Computed values

NbMoN$_2$ (No. 164)
functional: revTPSS
electronic DOS in a window of about ±0.2 eV centered on the Fermi energy: 0.404 states/eV per atom
average electron speed at the Fermi level: 5.919 10⁵ m/s

rutile SnO2 (P42/mnm), +1.5% uniaxial strain along [001]
functional: GW (G₀W₀@PBE)
computed min. direct gap: 1.850 eV
experiment: unstrained SnO2 (P42/mnm): band gap 3.6 eV (300 K, optical)

GaAlSe$_3$ (No. 74)
functional: optB88-vdW
V/N: 23 Å³ per atom

ordered In$_{0.5}$Ga$_{0.5}$Te (No. 187)
functional: PET-OMAD-S+D3(BJ) (machine-learned potential)
Hill shear modulus: 14.04 GPa
polycrystalline Young's modulus (Hill): 36.82 GPa
elastic stiffness c11: 62.41 GPa
elastic stiffness c12: 23.12 GPa
elastic stiffness c13: 17.23 GPa
elastic stiffness c33: 53.58 GPa

Pb2NbSnO6 (Pmm2)
functional: SevenNet-0 (machine-learned potential)
ΔE$_f$: -1.7 eV atom⁻¹

ilmenite-type cadmium metastannate, -1% biaxial strain in the (0001) plane
functional: GGA-PBEsol
lattice constant a: 5.438 Å
c-axis length: 15.16 Å
crystallographic density D$_x$: 7.161 g/cc
⟨d$_{NN}$⟩: 2.086 Å
smallest first-neighbour distance of oxygen: 2.052 Å
longest O bond length in the first coordination shell: 2.220 Å
experiment: unstrained CdSnO3 (ilmenite, R-3): a = 5.454, c = 14.968 Å; unstrained CdSnO3 (perovskite type, Pnma): density 7.615 g/cm³ (X-ray cell volume)

copper indium diselenide, freestanding sheet
functional: GGA-PBEsol
computed band gap E$_g$: 0.9 eV

CsNiCl3-type cesium cadmium bromide
functional: GGA-PBEsol
V/N: 34 Å³ per atom
experiment: CsCdBr3 (P63mc): volume 34.87 Å³/atom (293 K, diffraction)

ordered MoS$_{0.25}$Se$_{1.75}$ (No. 8), at 4 GPa
functional: r2SCAN+rVV10
V/N: 19 Å³ per atom

GaAlO$_3$ (No. 161)
functional: LDA
computed band gap E$_g$: 3.9 eV
experiment: GaAlO3 (alloy, R-3c): band gap 6.45 eV (film, XPS energy-loss onset)

TaCl$_2$Br$_2$ (No. 8), at 3 GPa
functional: HSE
computed min. direct gap: 1.927 eV

W$_2$CrO$_9$ (No. 65), on the lattice of W2MoO9
functional: r²SCAN
remark: doubtful
electronic DOS in a window of about ±0.4 eV centered on the Fermi energy: 0.266 states/eV per atom

ordered Hg$_{0.5}$Zn$_{0.5}$Se (No. 156)
functional: GGA-PBEsol
lattice constant a: 4.143 Å
c-axis length: 20.60 Å
crystallographic density D$_x$: 6.898 g/cc
⟨d$_{NN}$⟩: 2.509 Å
smallest first-neighbour distance of zinc: 2.429 Å
longest Zn bond length in the first coordination shell: 2.503 Å

Pb$_6$SnSe$_7$ (No. 139)
functional: MACE-MPA-0 (machine-learned potential)
ΔE$_f$: -0.6 eV atom⁻¹

W$_2$MoSe$_6$, freestanding sheet, on the lattice of W2MoS6
functional: GGA-PBEsol
hole eff. mass (directional harmonic avg.): 0.584 m_e

InGaSSe (P-6m2)
functional: PET-OMat-S+D3(BJ) (machine-learned potential)
lowest Γ-point phonon frequency excluding acoustic modes (imaginary reported as negative): 19.40 cm-1